First-principles data

1. tetragonal Sn₂GdKO₆ in #123: MACE-MPA-0 (machine-learned potential) (remark: without LO-TO splitting) highest-frequency Γ mode without LO–TO splitting 726 cm⁻¹
2. rhombohedral ordered Sc₀.₅In₀.₅N in #166, -2.4% biaxial strain in the (0001) plane: PBEsol lowest ω_opt(Γ) (< 0 if imaginary) 140.2 cm⁻¹, relative permittivity εr (electronic contribution, averaged over directions) 8.908
3. wurtzite BeTe: GW (G₀W₀@PBE) theoretical band gap Eg 3.10 eV [measured: BeTe (F-43m): band gap = 2.8 eV (indirect)]
4. tetragonal CuAl in #123, +1% biaxial strain in the (110) plane: r²SCAN mean atomic volume 13.2 Å³/atom [measured: unstrained CuAl (C2/m): volume = 14.03 Å³/atom (diffraction)]
5. TiCoO₂Br₂, 2D form: PBEsol DOS near EF (about ±0.2 eV) 0.395 states/eV per atom, spin polarization near the Fermi level -80.56 %, maximum site-projected spin moment 2.398 μ_B
6. monoclinic Ag₂CO₃, +4.5% biaxial strain in the (100) plane: PET-OMAD-S+D3(BJ) (machine-learned potential) (remark: without LO-TO splitting) highest-frequency Γ mode without LO–TO splitting 1470 cm⁻¹
7. monoclinic VNbTa₂O₁₀ in #6, -0.8% biaxial strain in the (001) plane: PBE direction-averaged hole mass mh (harmonic mean) 2.777 m_e, strain energy per atom 1.465 meV/atom, average of the two in-plane principal stresses (tension taken as positive) -1.911 GPa
8. monoclinic Sb₄As₃I₃ in #12, -2% biaxial strain in the (001) plane: PBE+D3(BJ) DOS near EF (about ±0.2 eV) 0.451 states/eV per atom, strain energy per atom 3.689 meV/atom, average of the two in-plane principal stresses (tension taken as positive) -0.923 GPa